SnHfGe2O7 (C2), Ga_Ge center, with 16.7% gallium by PBEsol → net spin moment of the cell 1 μB, largest spin moment on one atom 0.205 μB
Ca6Mg2O (Fm-3m) by PBEsol → formation energy -0.66 eV/atom
Cs2TeCl4Br2 (I4/mmm) by HSE06 → formation energy -1.32 eV/atom
PrMn2Ge2 (I4/mmm) by PBEsol → largest spin moment on one atom 1.815 μB [lab value: ordered moment 3.23 μB (for Mn, 10 K, neutron diffraction)]
IrGe4 (Ccce), (001) surface plane, t_film = 8.5 Å by HSEsol (remark: doubtful: it includes the strain energy of another functional's geometry) → surface energy 1.39 J/m2
Ba2AuSb (Fm-3m), (110) surface, 11.5 Å film by HSE06 → mean distance to the nearest neighbour 3.448 Å, distance between the film's outermost nuclei 8.707 Å, shortest distance between two atoms 3.414 Å
Lu3Te2SeH3 (R32) by WC → hole mass (harmonic mean over directions) 0.167 m_e
ZnGeH6 (R-3), Cu_Zn center, 1-in-4 replacement by r2SCAN → density of states within about 0.4 eV of the Fermi level 0.087 states/eV per atom